Computed values

Q: What does DFT (PBEsol) give for TiSiC$_{2}$ (Cm) (Pm order with 50% unlike pairs)?
A: The volume is 12 Å³/atom.

Q: What does DFT (PBE) give for Sn$_{2}$C$_{3}$Si$_{3}$ (P3m1)?
A: The volume is 16 Å³/atom.

Task: estimate the DFT-LDA result for AlScLa$_{2}$O$_{6}$ (C2/m).
Answer: volume 12 Å³/atom

Task: estimate the r2SCAN meta-GGA result for SiGe (P3m1) (-2% uniaxial strain along [0001]).
Answer: volume 21 Å³/atom

Task: estimate the DFT (PBEsol) result for cubic perovskite HfPbO$_{3}$.
Answer: volume 14 Å³/atom
Experiment gives HfPbO3 (Pbam) a volume of 14.10 Å³/atom (100 K, diffraction).

Q: What does r2SCAN meta-GGA give for TiRuCN (P6$_{3}$mc) (at 2 GPa)?
A: The volume is 11 Å³/atom.

Q: What does MACE-MPA-0 (machine-learned potential) give for CrCuS$_{2}$ (R$\bar{3}$m)?
A: The volume is 19 Å³/atom.
In experiments on CrCuS2 (R3m), the volume is 16.35 Å³/atom (diffraction).

Q: What does PET-MAD-S 1.6+D3(BJ) (machine-learned potential) give for ScBiAl2O6 (R3) (+1.6% uniaxial strain along [1-100])?
A: The volume is 10 Å³/atom.

Task: estimate the PET-OMat-S (machine-learned potential) result for Pb3Ge5 (Pmm2).
Answer: volume 31 Å³/atom

Q: What does DFT (PBE) give for FeInO$_{3}$ (Pm$\bar{3}$m)?
A: The volume is 11 Å³/atom.
In the lab, FeInO3 (P63/mmc) shows a volume of 11.67 Å³/atom (296 K, diffraction).

Task: estimate the DFT (PBE) result for Zn2GeSiN4 (P21) (+3% biaxial strain in the (100) plane).
Answer: volume 12 Å³/atom

Task: estimate the PET-OMat-S (machine-learned potential) result for Zn$_{2}$SeTe (R3m) (+1% biaxial strain in the (0001) plane).
Answer: volume 27 Å³/atom

Task: estimate the DFT (PBEsol) result for AlInPSb (Pmm2).
Answer: volume 27 Å³/atom

Task: estimate the PBE+D3 result for Ga3Al2N2Sb3 (R3m).
Answer: volume 21 Å³/atom

Q: What does r2SCAN meta-GGA give for SnZrPb$_{2}$O$_{6}$ (Amm2) (at 9 GPa)?
A: The volume is 13 Å³/atom.

Q: What does DFT (PBE) give for cubic PbCsBr$_{3}$ (Pm$\bar{3}$m) (+1.6% uniaxial strain along [111])?
A: The volume is 43 Å³/atom.
Experimentally, unstrained PbCsBr3 (Pm-3m) has a volume of 40.45 Å³/atom (diffraction).

Q: What does DFT (PBE) give for Ti$_{2}$Si$_{3}$C$_{5}$ (P3m1) (at 2 GPa)?
A: The volume is 11 Å³/atom.

Q: What does r2SCAN meta-GGA give for Th$_{2}$AsN$_{2}$ (I4/mmm) (at 2 GPa)?
A: The volume is 21 Å³/atom.

Q: What does PET-MAD-S 1.6+D3(BJ) (machine-learned potential) give for ZrTiS$_{4}$ (P3m1) (-0.75% uniaxial strain along [11-20])?
A: The volume is 21 Å³/atom.

Task: estimate the GFN1-xTB (tight binding) result for Ti$_{3}$NbO$_{8}$ (Immm) (-1.5% biaxial strain in the (001) plane).
Answer: volume 9 Å³/atom

Q: What does PET-OMat-S (machine-learned potential) give for 3R-AlAgO$_{2}$ (-3.6% uniaxial strain along [0001])?
A: The volume is 11 Å³/atom.
Experimentally, unstrained AlAgO2 (P63/mmc) has a volume of 11.09 Å³/atom (diffraction).

Task: estimate the DFT (PBE) result for HfSnO$_{4}$ (F$\bar{4}$3m).
Answer: volume 30 Å³/atom

Q: What does rVV10 give for AlGa$_{2}$As$_{3}$ (P3m1)?
A: The volume is 24 Å³/atom.

Task: estimate the MACE-MPA-0 (machine-learned potential) result for Al$_{2}$CoIr (Fm$\bar{3}$m).
Answer: volume 13 Å³/atom

Task: estimate the PET-OMat-S (machine-learned potential) result for Ga$_{4}$In$_{2}$As$_{5}$Sb (P3m1) (-1% uniaxial strain along [11-20]).
Answer: volume 27 Å³/atom

Q: What does DFT (PBE) give for rhombohedral alite (Ca$_{3}$SiO$_{5}$)?
A: The volume is 14 Å³/atom.
When it is measured, the volume is 13.10 Å³/atom (diffraction).

Q: What does DFT (PBE) give for InBP2 (R3m) (-3% biaxial strain in the (10-10) plane)?
A: The volume is 18 Å³/atom.

Task: estimate the SevenNet-l3i5 (machine-learned potential) result for brownmillerite-type In$_{2}$Sr$_{2}$O$_{5}$.
Answer: volume 16 Å³/atom
In the lab, it shows a volume of 15.46 Å³/atom (diffraction).

Q: What does DFT (PBEsol) give for Sn$_{2}$NiCoPd$_{2}$Si$_{2}$ (Pm)?
A: The volume is 16 Å³/atom.

Q: What does DFT (PBE) give for YIn2N3 (Immm) (+0.8% biaxial strain in the (001) plane)?
A: The volume is 14 Å³/atom.

Q: What does AM05 give for rutile-type WO$_{2}$?
A: The volume is 11 Å³/atom.
When WO2 (P21/c) is measured, the volume is 11.09 Å³/atom (diffraction).

Q: What does PET-MAD-S 1.6 (machine-learned potential) give for MoZrCN (P$\bar{3}$m1) (-1.5% biaxial strain in the (0001) plane)?
A: The volume is 12 Å³/atom.